Computed values

molybdenum tetraphosphide [C2/c, no. 15], electrons as charge carriers
functional: r²SCAN with spin–orbit coupling
remark: The undoped crystal's own electrons and holes change the coefficient by 10 μV/K or more up to 10²⁰ per cm³ at 300 K, up to 10²⁰ at 600 K and up to 10²¹ at 900 K, and the second set's often at heavier doping and lower temperature too. Those values hang on the overlap, and on giving electrons and holes the same relaxation time. r2SCAN can close a real gap. HSE06 gives these bands a gap of 0.03 eV
600 K Seebeck coefficient when doped to 1e+18 carriers per cubic centimeter: -19 μV K⁻¹
600 K Seebeck coefficient when doped to 1e+19 carriers per cubic centimeter: -20 μV K⁻¹
600 K Seebeck coefficient when doped to 1e+20 carriers per cubic centimeter: -35 μV K⁻¹
600 K Seebeck coefficient when doped to 1e+21 carriers per cubic centimeter: -60 μV K⁻¹

AgAlTeS [Cc, no. 9]
functional: r2SCAN
remark: signs depend on the cell's orientation
second harmonic generation (SHG) coefficient d32: 16.9 pm/V
second harmonic generation (SHG) coefficient d31: -15.9 pm/V
second harmonic generation (SHG) coefficient d13: -14.1 pm/V
second harmonic generation (SHG) coefficient d11: -7.41 pm/V
second harmonic generation (SHG) coefficient d12: -4.68 pm/V
second harmonic generation (SHG) coefficient d33: 0.46 pm/V

YAu [Cmcm]
functional: PBEsol with spin–orbit coupling
plasma frequency ωp: 3.5 eV
rms Fermi velocity: 0.40 ×10⁶ m/s
ħω_ln: 10 meV
coupling-weighted RMS phonon energy: 13 meV
EPC constant λ × second moment of the phonon energy ⟨ω²⟩: 58 meV²
energy below which phonons contribute 50% of the EPC constant λ: 11 meV

WO3 [P63/mcm]
functional: HSE06
high-frequency dielectric constant ε∞: 4.61
refractive index: 2.15
optical birefringence: 0.232
sub-bandgap reflectance: 0.133
electronic contribution to the polarizability: 7.83 Å³ per formula unit
experiment: WO3 (P21/c): electronic permittivity 5 (300 K), refractive index 2.5 (single crystal, 298 K, mean of principal indices, modified Chaulnes method), size of the birefringence 0.42 (single crystal, 298 K, maximum birefringence, modified Chaulnes method)

HfMoO4 [C2/m]
functional: r²SCAN+U
square root of the a-axis mean-square displacement of Hf at 298 K: 0.060 Å
square root of the b-axis mean-square displacement of Hf at 298 K: 0.071 Å
root-mean-square displacement of hafnium along the c axis at 298 K: 0.054 Å
square root of the a-axis mean-square displacement of Mo at 298 K: 0.057 Å
square root of the b-axis mean-square displacement of Mo at 298 K: 0.056 Å
root-mean-square displacement of molybdenum along the c axis at 298 K: 0.050 Å

BiTe2 [C2/m, no. 12]
functional: r²SCAN with spin–orbit coupling
remark: The undoped crystal's own electrons and holes change the coefficient by 10 μV/K or more up to 10¹⁹ per cm³ at 300 K, up to 10¹⁹ at 600 K and up to 10²⁰ at 900 K, and the second set's often at heavier doping and lower temperature too. Those values hang on the gap, and on giving electrons and holes the same relaxation time. r2SCAN usually makes a gap too narrow. HSE06 gives these bands a gap of 0.15 eV
intrinsic Seebeck coefficient at room temperature with DOS scattering: -90 μV K⁻¹
intrinsic Seebeck coefficient at 600 K with DOS scattering: -53 μV K⁻¹
intrinsic Seebeck coefficient at 900 K with DOS scattering: -33 μV K⁻¹

2H-molybdenum(IV) selenide, 300 K
functional: r²SCAN+rVV10
κL along a: 49 W m-1 K-1
lattice thermal conductivity along the b axis: 49 W m-1 K-1
c-axis phonon thermal conductivity kph: 3.1 W m-1 K-1
experiment: thermal conductivity 30 W/(m K) (in the basal plane, 295 K, frequency-domain magneto-optical Kerr effect), thermal conductivity 2.5 W/(m K) (along c, 295 K, time-domain thermoreflectance)

Fe3Sb2O4Br4 [Cmce, no. 64]
functional: r²SCAN+U+rVV10 and HSE06
remark: has imaginary modes
low-frequency dielectric constant: 18.3

AgSc(SO4)2 [C2/m, no. 12], electrons as charge carriers
functional: r²SCAN with spin–orbit coupling
maximum PF/τ at room temperature: 9.3 ×10¹⁰ W/(m K² s)
maximum PF/τ at 600 K: 15 ×10¹⁰ W/(m K² s)
maximum PF/τ at 900 K: 17 ×10¹⁰ W/(m K² s)

KLiSi2O5 [P21, no. 4], 300 K
functional: r2SCAN
κL along a: 1.3 W m-1 K-1
lattice thermal conductivity along the b axis: 3.4 W m-1 K-1
c-axis phonon thermal conductivity kph: 2.6 W m-1 K-1

titanium trialuminide [I4/mmm, no. 139]
functional: r2SCAN
% change in a per 1% change in cell volume: 0.33
percent expansion of the c axis for 1% volume expansion: 0.35

ZrTi2N4 [Cmcm, no. 63], electrons as charge carriers
functional: HSE06 with spin–orbit coupling
maximum PF/τ at room temperature: 1.9 ×10¹⁰ W/(m K² s)
maximum PF/τ at 600 K: 6.2 ×10¹⁰ W/(m K² s)
maximum PF/τ at 900 K: 12 ×10¹⁰ W/(m K² s)

alpha-MnMoO4-type chromium(III) vanadate
functional: r²SCAN+U and HSE06
high-frequency dielectric constant ε∞: 4.70
ε_ionic: 5.00
refractive index: 2.17
optical birefringence: 0.014
sub-bandgap reflectance: 0.136
electronic contribution to the polarizability: 9.31 Å³ per formula unit

Sr2ZnMnO2S2 [P3m1, no. 156], 300 K
functional: r2SCAN
frequency at 50% cumulative lattice thermal conductivity for 100 nm grains: 79 cm-1
frequency at 90% cumulative lattice thermal conductivity for 100 nm grains: 168 cm-1

Sr2MgBiP [Cmc21, no. 36], electrons as charge carriers
functional: HSE06 with spin–orbit coupling
300 K Seebeck coefficient when doped to 1e+18 carriers per cubic centimeter: -387 μV K⁻¹
300 K Seebeck coefficient when doped to 1e+19 carriers per cubic centimeter: -197 μV K⁻¹
300 K Seebeck coefficient when doped to 1e+20 carriers per cubic centimeter: -61 μV K⁻¹

AuAsSe [Cm, no. 8], 300 K
functional: r²SCAN+rVV10
frequency at 50% cumulative lattice thermal conductivity for 100 nm grains: 53 cm-1
frequency at 90% cumulative lattice thermal conductivity for 100 nm grains: 86 cm-1